Simulation summary

γ-GaSe [R3m] by PBE+D3(BJ) => mean atomic volume 24.6 Å3/atom [measured: GaSe (P63/mmc): volume 24.24 Å³/atom (diffraction)]